DFT results

| formula | symmetry | case | theory | volume [Å³ per atom] | experiment |
|---|---|---|---|---|---|
| Ni2PtAg3Bi6 | No. 148 | (0001) in-plane biaxial strain of +1% | r²SCAN+SOC | 23.5 | - |
| LiZr3 | No. 194 | - | r²SCAN | 21.3 | - |
| ZrNiCuAl | F-43m | +1.5% biaxial strain in the (001) plane | rev-vdW-DF2 | 14.7 | - |
| HfTaGe | No. 69 | - | MACE-MPA-0 (machine-learned potential) | 17.9 | - |
| hexagonal BaBr2 | P-62m | -1.5% uniaxial strain along [1-100] | r²SCAN | 34.2 | unstrained BaBr2 (Pnma): volume = 33.90 Å³/atom (diffraction) |
| ordered Ba2In1.5Ga1.5Si | No. 44 | - | GGA-PBEsol | 29.5 | - |
| Sr2Mn2OTe2F2 | I4/mmm | - | GGA-PBEsol | 19.2 | - |
| ScAgTe2 | No. 160 | - | HSE06+D3 | 28.7 | - |
| NaLuPo2 | No. 166 | - | PET-MAD-S 1.6 (machine-learned potential) | 32.3 | - |
| La2S3 | No. 167 | - | GGA-PBEsol | 28.5 | La2S3 (Pnma): volume = 25.78 Å³/atom (diffraction) |
| RuAgGaAl | F-43m | - | HSE03 | 14.6 | - |
| NbCu2 | No. 139 | - | HSEsol | 13.5 | - |